Task: estimate the r²SCAN+rVV10 result for rhombohedral Bi2Se3 in R-3m.
Answer: V/N 29.1 Å³ per atom
Experimentally, it has a volume of 28.38 Å³/atom (diffraction).

Task: estimate the GFN1-xTB (tight binding) result for monoclinic Ni3PtSi4 in Pm, No. 6 (+2.4% biaxial strain in (010), no Poisson relaxation) (remark: doubtful: it relaxed to a cell whose proportions differ from the given one's by over 8%).
Answer: E_strain 11.26 meV/atom and average of the two in-plane principal stresses (tension taken as positive) 4.397 GPa

Q: What does MACE-MPA-0 (machine-learned potential) give for monoclinic WZrSi4 in P2, No. 3?
A: The V/N is 14.9 Å³ per atom.

Q: What does GGA-PBE give for cubic TlCsCl3 in Fm-3m, No. 225?
A: The cell parameter a is 11.31 angstrom, the density is 4.069 g/cc and the mean NN distance is 2.949 angstrom.